Simulation summary

Crystal; Space group; Case; measured; Functional; Volume [Å³ per atom]
ordered VSe₀.₇₅Te₁.₂₅; P3m1; -; -; rev-vdW-DF2; 23.3
Ba₂TiVS₆; P-3m1; -; -; PET-OMat-S (machine-learned potential); 22.7
NiPtCuAl; F-43m; -; -; EAM (force field); 12.7
Cs2Ga2Br3Cl3; Fmm2; -; -; DFT-LDA; 28.6
TiMo; Cmmm; -; -; PET-MAD-S 1.6 (machine-learned potential); 16.0
RuSi2; Fm-3m; -; -; GGA-PBE; 15.3
Y6ScInN8; C2/m; +3% uniaxial strain along [100]; -; r²SCAN; 14.3
SnHg₂Se₂Te; P3m1; -; -; DFT-LDA; 24.6
MgO; -; uniaxial strain ε = +2% along [111]; unstrained MgO (Fm-3m): volume 9.34 Å³/atom (diffraction); PET-MAD-S 1.6 (machine-learned potential); 9.4
TiTa₂Nb₂N₅; C2/m; -; -; SevenNet-l3i5 (machine-learned potential); 10.7
BaMg₂Bi₂; P-3m1; -; volume 33.63 Å³/atom (diffraction); DFT-LDA; 32.6
Pb₂LaNbO₆; Pmm2; -; -; SevenNet-l3i5 (machine-learned potential); 18.3
GeO₂; Cc; -1.5% isotropic strain within the (001) plane; unstrained GeO2 (P42/mnm): volume 9.22 Å³/atom (diffraction); PET-OMAD-S (machine-learned potential); 15.9
Sc3YIn2Ga3N9; P31m; -; -; GGA-PBEsol; 11.2
SnReS3Se; P3m1; -; -; r2SCAN+D3(BJ); 20.8
epsilon-Ag3Sn; Pmmn; +4.5% biaxial strain in the (010) plane; unstrained Ag3Sn (Pmmn): volume 18.49 Å³/atom (diffraction); GGA-PBE; 20.3